tetragonal Al4NAs2Sb [I-42m], at 0.5 GPa by WC → calculated electronic band gap 0.72 eV
tetragonal MgLaPd2Si [I-4m2] by TM → calculated electronic band gap 0.00 eV
monoclinic ordered Cs0.5Rb0.5H2N [Pm] by DD-r²SCANH → calculated electronic band gap 5.23 eV
monoclinic TlNbOBr4 [C2], at 3 GPa by RS-DDH → calculated electronic band gap 1.68 eV
orthorhombic Fr3CsPt2H4 [Amm2], +1.5% biaxial strain in the (100) plane by r²SCAN+SOC → calculated electronic band gap 1.24 eV
In2GeCl2Br2 [Immm] by r²SCAN+rVV10 → calculated electronic band gap 1.90 eV
tetragonal Sc2Au2CuAg [I4/mmm] by N12 → calculated electronic band gap 0.00 eV
TeCl3 [Cm], at 2 GPa by DSH → calculated electronic band gap 4.53 eV
cubic TiPtSi [F-43m], at 12 GPa by PBEsol → calculated electronic band gap 0.93 eV
cubic YScZnIn [F-43m] by PBEsol → calculated electronic band gap 0.00 eV
tetragonal ordered In0.4Al0.6P0.2As0.8 [I-4m2], +1.2% shear strain between [001] and [100] by HSE06 → calculated electronic band gap 1.78 eV
Ba4Se3Te [Pmmm] by HSE06 → calculated electronic band gap 2.58 eV
monoclinic ordered Hg0.25Zn0.75S0.25Se0.75 [Cm] by r²SCAN50+SOC → calculated electronic band gap 4.03 eV
tetragonal SrMg2Zn2 [I4/mmm] by HSE06 → calculated electronic band gap 0.00 eV
tetragonal Ti3Ni [P4/mmm], on the lattice of Zr3Ni by HSE06 → calculated electronic band gap 0.00 eV
BiSbSe2Te [P21/m], at 3 GPa by HSE12s → calculated electronic band gap 0.63 eV [experiment: BiSbSe2Te (phase not stated) at ambient pressure: band gap 0.3 eV (single crystal, approximate, bulk gap of topological insulator)]
WC-type MoP by optB88-vdW → calculated electronic band gap 0.00 eV [experiment: band gap 0 eV (a metal, no gap)]
tetragonal TiNb3 [P4/nmm] by HSEsol → calculated electronic band gap 0.00 eV
CoAl4 [I4/m] by r2SCAN → calculated electronic band gap 0.00 eV
rhombohedral ordered CdS0.25Se0.5Te0.25 [R3m] by optB88-vdW → calculated electronic band gap 0.00 eV
monoclinic ordered Mg0.5Zn0.5Hf0.5Ti0.5N2 [P2/m] by N12 → calculated electronic band gap 0.73 eV
orthorhombic LaYO3 by HSE06 → calculated electronic band gap 6.30 eV
ε-InSe, -3% uniaxial strain along [0001], other dimensions held by M06-HF → calculated electronic band gap 5.69 eV [experiment: unstrained InSe (P-6m2): band gap 1.31 eV (4 K, near-band-edge photoluminescence peak)]
tetragonal Ir2CuZn5 [I4/mmm] by r²SCAN+rVV10 → calculated electronic band gap 0.00 eV